Within DFT-PBEsol, Ba2ZnO2Cl2 in C2/m is found to have a V/N of 22.5 A^3/atom.
Within MACE-MPA-0 (machine-learned potential), LiC2S2 in C2/m is found to have a V/N of 19.7 A^3/atom.
Within optPBE-vdW, In3Cu3SiSe8 in P-4 is found to have a V/N of 25.9 A^3/atom.
Zn3La2Ca in P4/mmm was studied in N12, where its V/N equals 25.5 A^3/atom.
Within LAK, Al4AuPt in P4/mmm is found to have a V/N of 17.9 A^3/atom.
AgLaSb in P63/mmc was studied in DFT-PBEsol, where its V/N equals 25.6 A^3/atom.
As measured, Cu2Sb (P4/nmm) has a volume of 16.28 Å³/atom (diffraction). dicopper antimonide in Fm-3m was studied in DFT (LDA), where its V/N equals 17.1 A^3/atom.
SnHgAg2Se2S2 in C2 was studied in B1WC, where its V/N equals 25.4 A^3/atom.
Ni2MgP2 in I4/mmm was studied in PET-OMat-S (machine-learned potential), where its V/N equals 13.4 A^3/atom.
Re4TiSc in F-43m was studied in MACE-MPA-0 (machine-learned potential), where its V/N equals 16.9 A^3/atom.
ScMg2Ge in P4/mmm was studied in PET-OMat-S (machine-learned potential), where its V/N equals 19.8 A^3/atom.
Within SG4, Nb5TiSb2 in P-4m2 is found to have a V/N of 17.8 A^3/atom.
MnLaSbO6 in P312 was studied in DFT-PBEsol, where its V/N equals 13.1 A^3/atom.
Within DFT-PBEsol, Ag2Pd3Ni5 in C2 (remark: doubtful: it relaxed to a cell whose proportions differ from the given one's by over 8%) is found to have a V/N of 13.0 A^3/atom.
MoNb2TiN4 in Pmm2 was studied in PET-OMAD-S (machine-learned potential), where its V/N equals 10.0 A^3/atom.
Within vdW-DF3-opt1, Zr2HfSe3Te3 in P31m is found to have a V/N of 27.1 A^3/atom.
Within PET-OMAD-S+D3(BJ) (machine-learned potential), SnLa2MgO6 in R-3 (+2.4% strain applied along the [0001] axis) is found to have a V/N of 13.0 A^3/atom.
Ti3Te in Pm-3m was studied in DFT-r2SCAN, where its V/N equals 17.6 A^3/atom.
Gd2BaO3 in C2/m was studied in SevenNet-0 (machine-learned potential), where its V/N equals 17.1 A^3/atom.
L12 Ir3Sc in Pm-3m was studied in HSE12, where its V/N equals 14.9 A^3/atom.
FeIr2Zr in P4/mmm was studied in PET-OMat-S (machine-learned potential), where its V/N equals 15.0 A^3/atom.
Experiment gives SnAgF6 (P-1) a volume of 14.73 Å³/atom (diffraction). SnAgF6 in P-1 was studied in DFT-r2SCAN, where its V/N equals 14.6 A^3/atom.
W2Mo2S7Se in P3m1 (-1.5% biaxial strain in the (0001) plane) was studied in SCAN+rVV10, where its V/N equals 17.9 A^3/atom.
CoPtSe4 in P2/m (+3% uniaxial strain along [010]) was studied in r2SCAN+rVV10, where its V/N equals 19.3 A^3/atom.